{"formula": "orthorhombic RhIr", "sg": "Pmmm", "case": "-1.5% uniaxial strain along [001]", "xc": "optB88-vdW", "calculated band-gap energy [eV]": 0.0}
{"formula": "rhombohedral Zn4MgO5", "sg": "R3m", "case": "+1% biaxial strain in the (0001) plane", "xc": "DFT (PBEsol)", "calculated band-gap energy [eV]": 0.9, "measured": "Zn0.8Mg0.2O (alloy, wurtzite, P63mc): optical gap = 3.75 eV (film, 300 K, nominal composition, Mg fraction 0.1725 by EDX, Tauc plot of absorption)"}
{"formula": "rhombohedral AuPd", "sg": "R-3m", "case": "+0.75% biaxial strain in the (0001) plane", "xc": "DFT (PBE)", "calculated band-gap energy [eV]": 0.0}
{"formula": "orthorhombic HfLaNO2", "sg": "Pmma", "case": "at 9 GPa", "xc": "DFT (PBE)", "calculated band-gap energy [eV]": 1.2, "measured": "HfLaNO2 (Pnma) at ambient pressure: band gap = 3.35 eV"}
{"formula": "monoclinic Cu5In3O4", "sg": "C2", "case": "+2% biaxial strain in the (001) plane, other dimensions held", "xc": "r2SCANh", "remark": "doubtful", "calculated band-gap energy [eV]": 0.6}
{"formula": "monoclinic AlGa2YN4", "sg": "Pm", "case": "-0.8% uniaxial strain along [100]", "xc": "HSE06@PBE", "calculated band-gap energy [eV]": 2.5}
{"formula": "tetragonal perovskite barium metatitanate", "case": "+1% uniaxial strain along [100]", "xc": "GW (G0W0 from PBE)", "calculated band-gap energy [eV]": 3.3, "measured": "BaTiO3 (P4mm): band gap = 3.2 eV (undoped)"}
{"formula": "cubic tin antimonide", "sg": "F-43m", "xc": "DFT (PBEsol)", "calculated band-gap energy [eV]": 0.0, "measured": "SnSb (phase not stated): band gap = 0 eV (a metal, no gap)"}
{"formula": "cubic titanium(IV) oxide", "sg": "Fd-3m", "case": "-1.6% uniaxial strain along [001]", "xc": "GW (G0W0 from PBE)", "calculated band-gap energy [eV]": 5.4, "measured": "unstrained TiO2 (phase not stated): band gap = 2.9 eV"}
{"formula": "β-manganese(II) pyrovanadate", "sg": "C2/m", "case": "+3% biaxial strain in the (100) plane", "xc": "B3LYP", "calculated band-gap energy [eV]": 1.8, "measured": "unstrained Mn2V2O7 (beta, monoclinic thortveitite-like, C2/m): band gap = 1.75 eV (powder, UV-vis diffuse reflectance)"}
{"formula": "chalcopyrite CuInS2", "sg": "I-42d", "xc": "hybrid DFT (HSE06)", "calculated band-gap energy [eV]": 0.7, "measured": "band gap = 1.5 eV (chalcopyrite, 298 K)"}
{"formula": "monoclinic Pt3PdSiGe3", "sg": "Pm", "case": "-1% biaxial strain in the (001) plane", "xc": "DFT (r2SCAN)", "calculated band-gap energy [eV]": 0.0}
{"formula": "tetragonal AgCu2La2", "sg": "P4/mbm", "case": "on the lattice of La2Cu2In", "xc": "PBE+D3", "calculated band-gap energy [eV]": 0.0}
{"formula": "orthorhombic Zn3HgSe2Te2", "sg": "Pmm2", "case": "-1% biaxial strain in the (001) plane", "xc": "DFT (r2SCAN)", "calculated band-gap energy [eV]": 0.7}
{"formula": "tetragonal Ga4N2PAs", "sg": "I-42m", "xc": "mBJ", "remark": "doubtful: so small a gap may close between the k-points", "calculated band-gap energy [eV]": 0.1}
{"formula": "tetragonal SnZrSr2O6", "sg": "I4/m", "case": "-0.75% biaxial strain in the (001) plane", "xc": "DFT (r2SCAN)", "calculated band-gap energy [eV]": 4.9}
{"formula": "cuprite-type disilver oxide", "xc": "hybrid DFT (HSE06)", "calculated band-gap energy [eV]": 1.2, "measured": "band gap = 1.35 eV (approximate)"}
{"formula": "hexagonal silicon diphosphate", "sg": "P6_3/m", "xc": "DFT (r2SCAN)", "calculated band-gap energy [eV]": 6.8}
{"formula": "monoclinic AlB3N3P", "sg": "Cm", "case": "+2% biaxial strain in the (001) plane", "xc": "HSE06@PBE", "calculated band-gap energy [eV]": 1.9}
{"formula": "Hf2TeSeS2", "case": "2D sheet, +1.5% biaxial strain in its plane", "xc": "HSE06@PBE", "calculated band-gap energy [eV]": 1.6}
{"formula": "rhombohedral magnesium silicon nitride", "sg": "R3m", "xc": "GW (G0W0 from PBEsol)", "calculated band-gap energy [eV]": 3.1, "measured": "MgSiN2 (Pna21): band gap = 5.6 eV (X-ray emission and absorption)"}
{"formula": "cubic CuPd2Li", "sg": "Fm-3m", "xc": "DFT (PBE)", "calculated band-gap energy [eV]": 0.0}
{"formula": "Au2InSn", "sg": "P4mm", "case": "at 4 GPa", "xc": "DFT (r2SCAN)", "calculated band-gap energy [eV]": 0.0}
{"formula": "trigonal Sb2GaAs3", "sg": "P3m1", "xc": "DFT (PBEsol)", "calculated band-gap energy [eV]": 0.0}